DFT results

r²SCAN+SOC run on Ba2CaS3 (P-3m1), electrons finished: maximum PF/τ at 300 K = 11 ×10¹⁰ W/(m K² s), maximum PF/τ at 600 K = 29 ×10¹⁰ W/(m K² s), maximum PF/τ at 900 K = 51 ×10¹⁰ W/(m K² s)
r²SCAN run on hexagonal Sn₃La₅ (P6₃/mcm, #193) finished: phonon cut-off frequency ν_max = 139 1/cm, average phonon wavenumber = 85 1/cm, equivalent Debye temperature for the first phonon frequency moment = 164 K, widest phononic band gap = 11 1/cm, phonon zero-point energy EZP = 15.9 meV/atom, heat capacity per unit mass at constant volume and 298 K = 0.187 J/g·K
r²SCAN+SOC run on orthorhombic Li₄CaB₂O₆ (Pnnm, #58), holes (remark: The holes are so heavy that they may hop rather than move in bands, which the calculation assumes) finished: S at carrier concentration 1e+18 cm⁻³ and T = 600 K = 894 uV/K, S at carrier concentration 1e+19 cm⁻³ and T = 600 K = 696 uV/K, S at carrier concentration 1e+20 cm⁻³ and T = 600 K = 497 uV/K, S at carrier concentration 1e+21 cm⁻³ and T = 600 K = 299 uV/K
r²SCAN+rVV10 run on tetragonal FeMnSe₂ (P4̄m2, #115), at 300 K finished: median group velocity of heat-carrying phonons along the direction of highest thermal conductivity = 1.5 km s⁻¹, κ-weighted median phonon lifetime for transport along the most conductive direction = 24 ps
r²SCAN run on beta-zinc diphosphide (P2₁/c, #14), at 600 K finished: median MFP of heat-carrying phonons = 150 nm, median heat-carrier speed = 3.1 km s⁻¹, median heat-carrier lifetime = 43 ps
r²SCAN+rVV10 run on HfTe5 (Cmcm), at 300 K finished: lattice contribution to the thermal conductivity = 2.3 W/(m·K), lattice thermal conductivity κl in the absence of isotopic disorder = 2.3 W/(m·K), lattice thermal conductivity κL for 100 nm grains = 1.7 W/(m·K), phonon thermal diffusivity = 1.9 mm²/s, volumetric heat capacity at constant volume = 1.20 MJ/(m³ K), anharmonic phonon linewidth as a percentage of phonon frequency (weighted by heat capacity) = 1.4 [experiment: thermal conductivity 0.41 W/(m K) (single crystal, along b, 295 K, time-domain thermoreflectance)]
r²SCAN run on MgCdSi2As4 (I-4), at 600 K finished: third-order anharmonic force in classically sampled thermal configurations as a percent of the harmonic force = 24, 4ph percentage of the scattering rate of heat-carrying modes = 19, percentage contribution of tunneling to thermal conductivity = 3
r²SCAN+rVV10 run on monoclinic manganese phosphorus triselenide (MnPSe₃) (C2/m, #12), at 600 K finished: 50% quantile of the κL-weighted phonon frequency distribution for a 100 nm grain size = 41 1/cm, 90% quantile of the κL-weighted phonon frequency distribution for a 100 nm grain size = 87 1/cm